Calculated properties

Within DFT (PBEsol), MgHgMn2Te4 (R3m) (remark: not the ground state) is found to have a K$_{0}$ of 40 GPa. Within vdW-DF3-opt2, Sc$_{2}$Mn$_{2}$Ga$_{2}$C (C2/m, #12) (at 20 GPa) is found to have an electronic DOS in a window of about ±0.2 eV centered on the Fermi energy of 0.499 states/eV per atom. Within HSEsol, Zn$_{3}$CdHgSeTe$_{4}$ (Pm, #6) ([010] axis strained uniaxially by +3%) is found to have a calculated VBM–CBM gap of 0.6 eV. Within DFT (PBEsol), In4GaSb5 (I-4) (+6.75% shear strain between [001] and [100]) is found to have a total energy per atom referenced to zero strain of 13.25 meV/atom and a τ of 1.930 GPa. HfN (P-62m) (-3% biaxial strain in the (0001) plane) was studied in SOGGA (remark: doubtful: the average over energy may be far from the value at the Fermi level itself, and can even change the other way), where its electronic DOS in a window of about ±0.2 eV centered on the Fermi energy equals 0.482 states/eV per atom. A 2D form of SnGeS$_{3}$ (biaxial in-plane strain ε = +3%) was studied in HSE06@PBE, where its electron affinity equals 3.6 eV. cubic SrMn$_{7}$O$_{12}$ was studied in r2SCAN meta-GGA (remark: doubtful: two programs disagree under PBEsol), where its DOS spin polarization near E$_{F}$ equals 99.97 %. Within HSE06 hybrid DFT, YRu2Li3 (P6/mmm) is found to have a heat of formation of 0.1 eV per atom. Within MS-B86bl, Y$_{2}$AsBi (P4/mmm, #123) (same cell size and shape as Y$_{2}$AsSb) is found to have an electronic DOS in a window of about ±0.2 eV centered on the Fermi energy of 0.104 states/eV per atom. BeAu2GeSe4 (Ama2) (lattice fixed to that of BeAg2GeSe4) was studied in HSE06 hybrid DFT, where its calculated VBM–CBM gap equals 0.0 eV. Within r2SCAN meta-GGA, YTi$_{2}$BiO$_{6}$ (I4mm, #107) is found to have an electronic DOS in a window of about ±0.2 eV centered on the Fermi energy of 0.179 states/eV per atom, a DOS spin polarization near E$_{F}$ of 78.27 % and a highest spin magnetic moment among all atomic sites of 0.807 μ_B. In experiments on unstrained Na2Ba2UO2S4 (P-1), the volume is 22.92 Å³/atom (100 K, diffraction). Within r2SCAN meta-GGA, Na2Ba2UO2S4 (P-1) (+3% biaxial strain in the (001) plane) is found to have a volume per atom of 24 Å³ per atom.